DFT results

1. intermetallic Ag₃CuNi₂Sn₂ (space group Pm, No. 6), -1% uniaxial strain along [001]: r2SCAN meta-GGA energy relative to the unstrained cell 0.575 meV/atom, uniaxial stress, positive in tension -0.973 GPa
2. Al₂BiPO₈ (space group P222, No. 16): HSE06@PBE calculated band gap 3.20 eV
3. scandium aluminum nitride (ScAlN₂) (space group R3̄m, No. 166): HSEsol+SOC calculated smallest direct gap 3.854 eV
4. indium aluminum selenide (InAlSe₃) (space group R3̄c, No. 167): rSCAN (remark: doubtful: the gap is so narrow that the bands may be crossed or inverted) calculated smallest direct gap 0.064 eV
5. monoclinic InSe: HSE06@PBE calculated band gap 1.09 eV [experiment: InSe (rhombohedral, R3m): band gap 1.32 eV (indirect)]
6. β-SrSi₂, +1.5% biaxial strain in the (001) plane: DFT (PBEsol) volume 22.7 Å³/atom [experiment: unstrained SrSi2 (I41/amd): volume 22.63 Å³/atom (diffraction)]
7. indium antimonide (InSb) (space group Cmcm, No. 63): r2SCAN meta-GGA density 6.832 g/cm³, mean distance to the nearest neighbour 2.968 Å, lattice constant a 6.078 Å, lattice constant b 6.166 Å, lattice constant c 18.41 Å, shortest distance from In to another atom 3.019 Å [experiment: InSb (cubic, F-43m): density 5.775 g/cm³ (300 K)]
8. potassium molybdenum iodide (K₃MoI₆) (space group Fm3̄m, No. 225), on the lattice of K3MoBr6: r2SCAN meta-GGA (remark: doubtful) electron effective mass 0.82 m_e
9. intermetallic MoCo₃ (space group Pm3̄m, No. 221): DFT (PBEsol) (remark: without LO-TO splitting) highest zone-center phonon 252 cm-1
10. In₂O₂Te (space group I4/mmm, No. 139): DFT-LDA density of states within about 0.2 eV of the Fermi level 0.220 states/eV per atom
11. Na2SiO3 (space group Cmc21), -2.4% biaxial strain in the (010) plane: HSE06@PBE calculated band gap 5.80 eV
12. In₆N₂As₃Sb (space group P3m1, No. 156), -2% uniaxial strain along [11-20]: DFT-LDA mean transverse strain 0.698 %